LiBi (P4/mmm) (at 2 GPa) was studied in CHGNet 0.3.0 (machine-learned potential), where its atomic volume equals 22.6 A^3/atom.
rhombohedral GeBi2P2I2 (R-3m) was studied in rev-vdW-DF2, where its atomic volume equals 28.6 A^3/atom.
wurtzite GaP (P6_3mc) was studied in PET-MAD-S 1.6 (machine-learned potential), where its atomic volume equals 20.2 A^3/atom. In experiments on GaP (F-43m), the volume is 20.24 Å³/atom (diffraction).
Within MACE-MPA-0 (machine-learned potential), YRh3C (Pm-3m) is found to have an atomic volume of 14.5 A^3/atom.
hexagonal Sn6Fe6Nb (P6/mmm) was studied in PBEsol, where its atomic volume equals 16.1 A^3/atom.
Within PET-OMat-S (machine-learned potential), orthorhombic AlGa2Sb3 (Imm2) is found to have an atomic volume of 30.1 A^3/atom.
trigonal ordered Mg0.5Zn0.5Se (P3m1) (under biaxial strain of -1.6% in the (0001) plane) was studied in PBEsol, where its atomic volume equals 23.8 A^3/atom.
orthorhombic NiCo3Fe4 (Cmmm) (-0.75% strain applied along the [010] axis) was studied in MEAM (force field), where its atomic volume equals 11.6 A^3/atom.
Within PBE, SiGe (R-3m) (-1% biaxial strain in the (0001) plane) is found to have an atomic volume of 21.7 A^3/atom.
Within BLYP, rhombohedral ordered Mg0.5Hg0.5Te (R3m) is found to have an atomic volume of 38.3 A^3/atom.
monoclinic ordered CdS0.5Se0.5 (Cm) (50% unlike-species pairs, Cm ordering) was studied in revPBE+D3(BJ), where its atomic volume equals 26.8 A^3/atom.
GeSi3O8 (C2/m) (-0.5% biaxial strain in the (001) plane) was studied in PBEsol, where its atomic volume equals 8.2 A^3/atom.
monoclinic VNbTi2N4 (C2/m) was studied in PBEsol, where its atomic volume equals 9.4 A^3/atom.
Within PBE+D3, InTe (P63/mmc) is found to have an atomic volume of 37.2 A^3/atom. Measurements on InTe (Fm-3m) find a volume of 29.22 Å³/atom (diffraction).
Zn5Pb (R32) was studied in PET-OMAD-S (machine-learned potential), where its atomic volume equals 18.2 A^3/atom.
Within PBE, rhombohedral ordered Si0.5Sn0.5 (R3m) (-0.75% strain applied along the [11-20] axis) is found to have an atomic volume of 27.8 A^3/atom.
Within PBE, trigonal Al2LuYO6 (P-3m1) (under biaxial strain of +1.6% in the (10-10) plane) is found to have an atomic volume of 12.0 A^3/atom.
trigonal ordered In0.75Ga0.25Se (P3m1) (-1.2% strain applied along the [1-100] axis) was studied in PET-OMat-S+D3(BJ) (machine-learned potential), where its atomic volume equals 28.0 A^3/atom.
monoclinic ZnMgLi4SiGeO8 (Pm) was studied in PET-OMat-S (machine-learned potential), where its atomic volume equals 10.8 A^3/atom.
Pd3NiGe4 (Pm) (at 5 GPa) was studied in PBE, where its atomic volume equals 15.5 A^3/atom.
trigonal TaNbSTe3 (P3m1) was studied in rev-vdW-DF2, where its atomic volume equals 24.9 A^3/atom.
tetragonal CdK2SiSe4 (I-4) (+1.5% strain applied along the [110] axis) was studied in PET-OMAD-S (machine-learned potential), where its atomic volume equals 29.2 A^3/atom.
Within TPSS, orthorhombic MoTi3Si4 (Pmmm) is found to have an atomic volume of 14.2 A^3/atom.
Ir2GeSi (P21) (-0.75% biaxial strain in the (001) plane) was studied in PET-MAD-S 1.6 (machine-learned potential), where its atomic volume equals 13.9 A^3/atom.
Within RPBE, trigonal Zn2MgO3 (P3m1) is found to have an atomic volume of 12.7 A^3/atom.
tetragonal AgCs2SbBr6 (P4/mmm) (at p = 6 GPa) was studied in MACE-MPA-0 (machine-learned potential), where its atomic volume equals 31.0 A^3/atom.
Within rev-vdW-DF2, WMo3Se6Te2 (P3m1) (+2% uniaxial strain along [1-100]) is found to have an atomic volume of 21.9 A^3/atom.
L11 NiCu (R-3m) was studied in PBEsol, where its atomic volume equals 10.8 A^3/atom.
monoclinic ordered GeS0.5Te0.5 (Pm) (under biaxial strain of +1.6% in the (001) plane) was studied in PET-OMat-S (machine-learned potential), where its atomic volume equals 27.6 A^3/atom.
Within PBE, Sc3InN4 (C2/m) (+0.8% biaxial strain in the (100) plane) is found to have an atomic volume of 12.1 A^3/atom.
Within PBEsol, orthorhombic Pt3PdSi4 (Amm2) (+2% strain applied along the [010] axis) is found to have an atomic volume of 14.3 A^3/atom.
trigonal Ga3PAsSb (P3m1) was studied in PBEsol, where its atomic volume equals 23.7 A^3/atom.